First-principles data

According to PET-OMAD-S (machine-learned potential), HfGa$_{12}$ (Fm-3m) has a formation energy of 0.34 eV/atom.
At the HSE06+D3 level, C$_{2}$H$_{6}$Zn (P2$_{1}$/c) (remark: doubtful) shows a hole mass (harmonic mean over directions) of 1.864 m_e.
At the r2SCAN level, RbAlP (C2/m) shows a hole mass (harmonic mean over directions) of 0.484 m_e.
According to SevenNet-l3i5 (machine-learned potential), Er$_{2}$NO (R-3m) (remark: not the ground state) has a bulk modulus of 167 GPa.
At the r2SCAN level, Hf$_{2}$S (P6$_{3}$/mmc) (uniaxial [1-100] strain of -0.8%) shows a mean transverse strain of 0.219 %.
According to HSE06, LiMnSbO (Pmma) has a largest spin moment on one atom of 3.567 μB.
According to r²SCAN-L, As$_{4}$Se$_{2}$S$_{3}$ (C2/c) has a calculated band gap of 0.86 eV.
Experimentally, unstrained LaAlO3 (perovskite) has a band gap of 5.6 eV (d-state bandgap). At the PBEsol+D3(BJ) level, cubic LaAlO$_{3}$ (+2% (001) biaxial strain) shows a calculated band gap of 3.07 eV.
According to PBEsol, Mn2Rh3As (P-3m1) (on the lattice of Mn2Rh3Sb) has a mean distance to the nearest neighbour of 2.645 Å and a mean distance from the As site to its 8 nearest neighbours of 2.655 Å.
At the v2-sregTM level, HfZrMn4 (F-43m) (spins parallel) shows a net magnetic moment of 0.50 μB/atom.
According to r2SCAN, Pt$_{3}$Ir$_{2}$Co$_{5}$ (P3m1) (+2.25% (0001) biaxial strain) has a net magnetic moment of 1.17 μB/atom.
According to evGW0@r²SCAN, SrLa2SnO6 (R-3) has a calculated band gap of 5.92 eV.
According to BLYP, Sc3Cu4 (I4/mmm) (remark: doubtful: it includes the strain energy of another functional's geometry) has a formation energy of -0.23 eV/atom.
At the PET-MAD-S 1.6 (machine-learned potential) level, NbRuSi (P-62m) shows a formation energy of -0.71 eV/atom.
According to r2SCAN, CrGa (I-4m2) has a net magnetic moment of 0.00 μB/atom.
According to PBEsol, IrPtAg$_{2}$Al$_{4}$ (P4mm) has a density of states within about 0.2 eV of the Fermi level of 0.298 states/eV per atom.
At the MACE-MPA-0 (machine-learned potential) level, Ti2Mo5 (R-3m) shows a shear modulus (Hill average) of 82.92 GPa, a Young's modulus (Hill average) of 221.4 GPa, an elastic constant C11 of 324.1 GPa, an elastic constant C12 of 154.4 GPa, an elastic constant C13 of 185.7 GPa and an elastic constant C33 of 315.9 GPa.
At the PBEsol level, NaClF (I4/mmm) shows a volume of 17.0 Å³/atom.
According to TASK, SbNSe (P2$_{1}$/c) (+2% (001) biaxial strain) has a calculated smallest direct gap of 1.882 eV.
According to rev-vdW-DF2, Ni3GeTe2 (P63/mmc) has a volume of 18.1 Å³/atom.
According to r²SCAN-L, LaScPd$_{2}$InGa (P2/m) (remark: doubtful: it includes the strain energy of another functional's geometry) has a formation energy of -0.77 eV/atom.
In experiments on unstrained Ni2In3 (P-3m1), the volume is 17.65 Å³/atom (diffraction). According to SG4, Ni2In3 (P-3m1) (+1.2% uniaxial strain along [0001]) has a volume of 17.5 Å³/atom.
According to CAM-B3LYP, LiNbO3-type ZnTiO$_{3}$ (R3c) has a volume of 10.3 Å³/atom.
According to LDA, MoB$_{3}$ (R-3m) (cell parameters taken from CrB$_{3}$) has a density of states within about 0.2 eV of the Fermi level of 0.208 states/eV per atom.
At the PBEsol level, MnNi5Cu2 (I4/mmm) shows a volume of 10.8 Å³/atom.
According to PBEsol, BaSrAgCuO4 (Pmmm) (+1.2% shear strain between [100] and [001]) has a density of states within about 0.2 eV of the Fermi level of 0.175 states/eV per atom, an energy relative to the unstrained cell of 0.274 meV/atom and a shear stress of 0.498 GPa.
According to PBEsol, AuNiF$_{6}$ (R-3) has a volume of 12.8 Å³/atom.
At the OFR2 level, Hf$_{2}$V$_{3}$Rh (R-3m) (remark: doubtful: it includes the strain energy of another functional's geometry) shows a formation energy of -0.36 eV/atom.
At the HSE06 level, Zn$_{4}$HgSeTe$_{4}$ (P1) shows a calculated band gap of 1.59 eV.
At the revTPSS level, AgGa$_{3}$As$_{2}$Te$_{2}$ (P-4m2) (remark: doubtful: it includes the strain energy of another functional's geometry) shows a formation energy of -0.21 eV/atom.
At the AM05 level, CrNi2AuN (P4/mmm) (remark: not the ground state; doubtful: it includes the strain energy of another functional's geometry) shows a formation energy of -0.11 eV/atom.
According to r²SCAN+rVV10, C$_{20}$H$_{10}$N$_{2}$ (P-1) (at p = 2 GPa) has a hole mass (harmonic mean over directions) of 2.420 m_e.